Simulation summary

formula & space group & experimental value & method & heat of formation [eV/atom] \\
\hline
tetragonal Ba$_{3}$TiO$_{5}$ (barium titanium oxide) & I4/mcm, No. 140 & - & r2SCAN & -3.18 \\
cubic Cs$_{2}$LiInF$_{6}$ (cesium lithium indium fluoride) & Fm-3m, No. 225 & - & PBE0 & -2.85 \\
monoclinic ordered K$_{0.5}$Li$_{0.5}$VO$_{3}$ & C2/c, No. 15 & - & r2SCAN & -2.54 \\
rhombohedral YOF & - & formation enthalpy = -1235 kJ/mol, or -4.266 eV/atom (powder, 298 K, oxide melt drop solution calorimetry) & r²SCANh & -4.25 \\
monoclinic FeTaTe$_{3}$ (iron tantalum telluride) & P2$_{1}$/m, No. 11 & - & r²SCAN+rVV10 & -0.31 \\
tetragonal KLi$_{2}$CuO$_{2}$ (potassium lithium copper oxide) & I4mm, No. 107 & - & r2SCAN & -1.42 \\
TbPd2Si2 & I4/mmm & - & PBE & -0.94 \\
rhombohedral intermetallic LaMn$_{6}$GaSn$_{5}$ & R3m, No. 160 & - & r2SCAN & -0.14 \\
defect chalcopyrite HgAl2Se4 & I-4 & - & r²SCAN+rVV10 & -0.81 \\
SrAl2 & I41/amd & - & PBE & -0.20 \\
tetragonal ZrOs$_{2}$Si$_{2}$ (zirconium osmium silicide) & I4/mmm, No. 139 & - & r2SCAN & -0.66 \\
double perovskite Bi$_{2}$FeCrO$_{6}$ & - & - & r²SCAN+rVV10 & -1.72 \\
hexagonal TiFeSi (titanium iron silicide) & P-62m, No. 189 & - & r2SCAN & -0.65 \\
monoclinic CoMnF$_{6}$ (cobalt manganese fluoride) & P2$_{1}$/c, No. 14 & - & r²SCAN+U & -2.49 \\
Sr2HgF6 & Immm & - & r2SCAN & -3.36 \\
tetragonal LaMgIrSi$_{2}$ (lanthanum magnesium iridium silicide) & I4/mmm, No. 139 & - & PBE & -0.77 \\
Cs2CrVF6 & I4/mmm & - & r2SCAN & -2.96 \\
rhombohedral AgPO$_{3}$ & R3, No. 146 & - & PBE & -1.51 \\
LiBa & Cmcm & - & PBE & 0.04 \\
Mn2O3 & R3 & Mn2O3 (bixbyite, Ia-3): formation enthalpy = -959 kJ/mol (298 K) & r²SCAN+U & -1.95 \\
rhombohedral RaPtI$_{6}$ (radium platinum iodide) & R-3, No. 148 & - & r²SCAN+rVV10 & -0.85 \\
orthorhombic CaNiO$_{3}$ (calcium nickel oxide) & Pnma, No. 62 & - & r2SCAN & -1.92 \\
hexagonal LaNb$_{3}$O$_{6}$ (lanthanum niobium oxide) & P-62m, No. 189 & - & r2SCAN & -2.99 \\
orthorhombic LiBO$_{2}$ & Pnma, No. 62 & LiBO2 (monoclinic, P21/c): formation enthalpy = -1019.2 kJ/mol (298 K) & r²SCAN+rVV10 & -2.50 \\